Computed values

DFT-r2SCAN gives SbO(SO4) [P-1] a volume per atom of 13.8 Å³/atom.
DFT-r2SCAN gives L10 GaMn a volume per atom of 14.1 Å³/atom.
r2SCAN+U predicts that Ba4NdMn3O12 [R-3m] has a volume per atom of 14.4 Å³/atom.
r2SCAN+rVV10 gives cinnabar-type mercury selenide a volume per atom of 26.1 Å³/atom. Measurements on HgSe (F-43m) find a volume of 27.98 Å³/atom (diffraction).
DFT-r2SCAN gives ZnCa2AsN [P2_1/m] a volume per atom of 19.6 Å³/atom.
r2SCAN+rVV10 gives Sr6Se5S [C2/m] a volume per atom of 29.9 Å³/atom.
r2SCAN+U predicts that VAlY2O6 [P2_1/c] has a volume per atom of 10.7 Å³/atom.
DFT-r2SCAN predicts that VCuO3F [P-1] has a volume per atom of 10.9 Å³/atom.